{"formula": "monoclinic As3NbPTa3", "sg": "C2, no. 5", "case": "+2.4% biaxial strain in the (001) plane, other dimensions held", "xc": "DFT-PBE", "mean distance to the nearest neighbour [Å]": 2.609, "shortest distance from As to its first shell of neighbours [Å]": 2.623, "longest distance from As to its first shell of neighbours [Å]": 2.713}
{"formula": "tetragonal NbRu", "case": "at 15 GPa", "xc": "vdW-DF-C09", "remark": "doubtful: the average over energy may be far from the value at the Fermi level itself, and can even change the other way", "density of states within about 0.2 eV of the Fermi level [states/eV per atom]": 1.101}
{"formula": "TiCr3Al2C2", "sg": "P3m1", "case": "+3% uniaxial strain along [11-20]", "xc": "MACE-MPA-0 (machine-learned potential)", "volume [Å³ per atom]": 11.9}
{"formula": "Ga3AlN4", "sg": "P-43m", "case": "+0.5% uniaxial strain along [111]", "xc": "SevenNet-0+D3(BJ) (machine-learned potential)", "volume [Å³ per atom]": 11.3}
{"formula": "trigonal Ga3InSSe3", "sg": "P3m1, no. 156", "case": "+1% biaxial strain in the (0001) plane", "xc": "r2SCAN+D3(BJ)", "volume [Å³ per atom]": 25.2}
{"formula": "rhombohedral B4MoW", "sg": "R-3m, no. 166", "case": "+0.75% biaxial strain in the (10-10) plane", "xc": "DFT-PBEsol", "volume [Å³ per atom]": 9.1}
{"formula": "InGaAl2O6", "sg": "Cm", "case": "-0.5% biaxial strain in the (001) plane", "xc": "DFT (LDA)", "calculated smallest direct gap [eV]": 1.932}
{"formula": "YZnGaO4", "sg": "R3m", "case": "+1.6% biaxial strain in the (10-10) plane", "xc": "hybrid DFT (HSE06)", "calculated band gap [eV]": 4.00}
{"formula": "orthorhombic Cd3Cu4O7", "sg": "Imm2, no. 44", "xc": "DFT (r2SCAN)", "net moment [μB per atom]": 0.05}
{"formula": "tetragonal CsP2Re2", "sg": "I4/mmm, no. 139", "xc": "DFT (r2SCAN)", "calculated band gap [eV]": 0.00}
{"formula": "In3GaP4", "sg": "P-43m", "case": "-2.4% uniaxial strain along [110]", "xc": "DFT-PBEsol", "density [g/cm³]": 4.713, "mean distance to the nearest neighbour [Å]": 2.431, "shortest distance from P to its first shell of neighbours [Å]": 2.370, "longest distance from P to its first shell of neighbours [Å]": 2.533, "mean transverse strain [%]": 0.645}
{"formula": "alpha-AlLiO2", "case": "+2% biaxial strain in the (0001) plane, other dimensions held", "xc": "DFT-PBE", "lowest optical phonon at the zone centre (negative if imaginary) [cm⁻¹]": 211.0}
{"formula": "CaTiB4C4", "sg": "P4/m", "xc": "DFT-PBE", "remark": "doubtful: it includes the strain energy of another functional's geometry", "energy of formation [eV per atom]": -0.24}
{"formula": "monoclinic HfN8Zr7", "sg": "C2/m, no. 12", "xc": "DFT (r2SCAN)", "density of states within about 0.4 eV of the Fermi level [states/eV per atom]": 0.314}
{"formula": "monoclinic AlGaP2S8", "sg": "C2, no. 5", "xc": "DFT (LDA)", "mean electron mass [electron masses]": 0.73}
{"formula": "CuAlNI", "sg": "R3m", "xc": "MS2", "density of states within about 0.2 eV of the Fermi level [states/eV per atom]": 0.357, "mean Fermi velocity [10⁵ m/s]": 4.125}
{"formula": "monoclinic GeMo2Si3Ti2", "sg": "Pm, no. 6", "xc": "DFT (LDA)", "density of states within about 0.2 eV of the Fermi level [states/eV per atom]": 0.489}
{"formula": "rhombohedral Cu3InO2", "sg": "R-3m, no. 166", "case": "at 7.5 GPa", "xc": "PET-OMAD-S (machine-learned potential)", "volume [Å³ per atom]": 13.8}
{"formula": "rhombohedral AlLuO3", "sg": "R3m, no. 160", "case": "-2% biaxial strain in the (0001) plane", "xc": "DFT-PBE", "volume [Å³ per atom]": 11.5}
{"formula": "Br6PbZr", "case": "two-dimensional (2D) nanosheet", "xc": "DFT (r2SCAN)", "electron affinity [eV]": 4.22}
{"formula": "rhombohedral BaS3Ti", "sg": "R3m, no. 160", "experiment": "BaS3Ti (hexagonal room-temperature phase, P63cm): highest zone-centre phonon 385 cm⁻¹ (300 K, polarized Raman)", "xc": "DFT (LDA)", "remark": "without LO-TO splitting", "top optical phonon [cm⁻¹]": 351}
{"formula": "orthorhombic Li2O5Si2", "sg": "Ccc2, no. 37", "case": "+1% biaxial strain in the (001) plane", "xc": "DFT-PBEsol", "remark": "doubtful", "hole mass (harmonic mean over directions) [m_e]": 3.863}
{"formula": "orthorhombic Ge2PdPt5Si", "sg": "Amm2, no. 38", "case": "+0.8% biaxial strain in the (001) plane", "xc": "DFT-PBEsol", "volume [Å³ per atom]": 14.9}
{"formula": "orthorhombic HfMo2Si2Zr", "sg": "Pmc21, no. 26", "case": "+1.6% biaxial strain in the (001) plane", "xc": "DFT (r2SCAN)", "lattice constant a [Å]": 3.561, "lattice constant b [Å]": 8.327, "lattice constant c [Å]": 6.867, "density [g/cm³]": 8.445, "mean distance to the nearest neighbour [Å]": 2.606, "shortest distance from Mo to its first shell of neighbours [Å]": 2.537}